crystal  symmetry  case  functional  remark  result  experiment
CsTlSe  C2/m, #12  -  DFT-PBEsol  -  bulk modulus 16 GPa  -
In3AuO6  P-1, #2  -  SOGGA11  doubtful: it includes the strain energy of another functional's geometry  formation energy -0.8 eV per atom  -
MAX-phase niobium gallium carbide  -  biaxial ε_∥ = +2.4%, (11-20) plane  DFT-r2SCAN  -  lattice constant a 3.182 Å; lattice constant c 13.88 Å; density 7.457 g/cm³; mean distance to the nearest neighbour 2.359 Å; shortest distance from Nb to its first shell of neighbours 2.187 Å; longest distance from Nb to its first shell of neighbours 2.224 Å  unstrained Nb2GaC (P63/mmc): a = 3.13, c = 13.56 Å (powder), density 7.73 g/cm³
L12 titanium trialuminide  -  biaxial ε_∥ = +0.5%, (001) plane  DFT-r2SCAN  without LO-TO splitting  highest zone-center phonon 358 cm⁻¹  -
ScYN2  P2/m  -  DFT-r2SCAN  doubtful  electron effective mass 0.23 electron masses  -
MgY2SnO6  R-3, #148  -  DFT-PBEsol  -  elastic Debye temperature 482.4 K  -
C2Si3  Cm  -  AM05  -  density of states within about 0.4 eV of the Fermi level 0.217 states/eV per atom  -
K2Li2SnTe4  Fmm2, #42  -  DFT-PBEsol  -  lowest optical phonon at the zone centre (negative if imaginary) 42.26 cm⁻¹  -
ordered Mg0.5Cd0.25Zn0.25O  P-4m2, #115  -  optPBE-vdW  -  formation energy -2.1 eV per atom  -
AgCuAl2Se4  I-4  -  DFT-PBEsol  -  formation energy -0.6 eV per atom  -
HfZr2SiO8  I-42m  at 20 GPa  DFT-r2SCAN  -  volume 10 Å³ per atom  -
CdSnGe2As4  I-4, #82  -  AM05  doubtful: the cell and its end members may not have kept one structure  energy of mixing from CdGeAs2 and SnGeAs2 in the I-42d structure 34.41 meV/atom  -
InAl4P5  Imm2  +4.5% shear strain between [100] and [001]  DFT-r2SCAN  without LO-TO splitting  highest zone-center phonon 452 cm⁻¹  -
At2Cl  C2  -  DFT (LDA)  -  volume 37 Å³ per atom  -
YAuSSe  Cmm2  -  GW (G₀W₀@PBEsol)  -  calculated band gap 0.9 eV  -
BVO4  I41/amd, #141  -  PBEsol+U  -  electron effective mass 2.62 electron masses  -
Sc2InAlN4  C2/m  -1.6% uniaxial strain along [100]  DFT-PBEsol  -  energy relative to the unstrained cell 3.267 meV/atom; uniaxial stress, positive in tension -5.849 GPa  -
K2GaCoO4  Pm, #6  fixed K2AuCoO4 cell  DFT-HSE06  -  magnetic moment 0.0 μB per atom  -
AgKH2  R3m, #160  -  DFT-PBEsol  -  hole mass (harmonic mean over directions) 0.793 m_e  -
PbCd2S3  Imm2  -  HISS  -  calculated band gap 2.7 eV  -
L12 Ni3Sn  Pm-3m, #221  uniaxial strain ε = -0.8% along [001]  r2SCAN+SOC  -  density of states within about 0.2 eV of the Fermi level 0.664 states/eV per atom; mean Fermi velocity 1.493 10⁵ m/s; energy relative to the unstrained cell 0.432 meV/atom; uniaxial stress, positive in tension -1.391 GPa  -
Ti3NbC3N  Amm2, #38  -  DFT-PBEsol  -  lowest optical phonon at the zone centre (negative if imaginary) 193.2 cm⁻¹; electron-phonon coupling constant λ 0.491; electrons' mean free path at 300 K 6.531 nm  -
Y6SbAs3Se2  C2, #5  -  DFT-HSE06  -  calculated band gap 0.0 eV  -
Al2Si2O7  C2/m  -  DFT-r2SCAN  -  mean electronic relative permittivity 2.892; long-wavelength refractive index (mean over directions) 1.700  Al2Si2O7 (high-pressure phase): refractive index 1.757 (at 589 nm, mean index, synthesised above about 100 kbar, possible OH content)